First-principles data

Q: What does DFT-PBEsol give for GeSi4C5 (space group I-4m2) (remark: without LO-TO splitting)?
A: The highest-frequency Γ mode without LO–TO splitting is 909 1/cm.

Task: estimate the DFT-PBEsol result for Ga2InBN4 (space group R3m) (remark: without LO-TO splitting).
Answer: highest-frequency Γ mode without LO–TO splitting 1122 1/cm

Q: What does PET-OMAD-S (machine-learned potential) give for VY2SbO8 (space group I-4m2) (remark: without LO-TO splitting)?
A: The highest-frequency Γ mode without LO–TO splitting is 865 1/cm.

Task: estimate the DFT-PBEsol result for Ir4EuSrGe4 (space group Cmmm) (remark: without LO-TO splitting).
Answer: highest-frequency Γ mode without LO–TO splitting 263 1/cm

Task: estimate the r2SCAN+rVV10 result for 2H-MoTe2 (space group P63/mmc) (-1% uniaxial strain along [0001]) (remark: without LO-TO splitting).
Answer: highest-frequency Γ mode without LO–TO splitting 294 1/cm
As measured, unstrained MoTe2 (P63/mmc) has a highest zone-centre phonon of 290 cm⁻¹ (micro-Raman).

Task: estimate the DFT-PBEsol result for NbLa2AsO8 (space group I-4m2) (-1% (100) biaxial strain) (remark: without LO-TO splitting).
Answer: highest-frequency Γ mode without LO–TO splitting 881 1/cm

Task: estimate the DFT-PBEsol result for RuIr2 (space group Immm) (remark: without LO-TO splitting).
Answer: highest-frequency Γ mode without LO–TO splitting 173 1/cm

Q: What does DFT-PBEsol give for NbTaCN (space group Pmn21) (remark: without LO-TO splitting)?
A: The highest-frequency Γ mode without LO–TO splitting is 736 1/cm.

Task: estimate the PET-OMAD-S+D3(BJ) (machine-learned potential) result for AuC2N3 (space group Cmcm) (remark: without LO-TO splitting).
Answer: highest-frequency Γ mode without LO–TO splitting 2442 1/cm

Q: What does PET-MAD-S 1.6 (machine-learned potential) give for Cd3Be3Se2Te4 (space group P3m1) (remark: without LO-TO splitting)?
A: The highest-frequency Γ mode without LO–TO splitting is 513 1/cm.

Task: estimate the rVV10 result for HfTiSe4 (space group P2/m) (-2% biaxial strain in the (100) plane) (remark: without LO-TO splitting).
Answer: highest-frequency Γ mode without LO–TO splitting 262 1/cm

Task: estimate the DFT-PBEsol result for rock-salt gallium nitride (space group Fm-3m) (+1% axial strain in the [001] direction) (remark: without LO-TO splitting).
Answer: highest-frequency Γ mode without LO–TO splitting 259 1/cm
When unstrained GaN (F-43m) is measured, the highest zone-centre phonon is 552 cm⁻¹.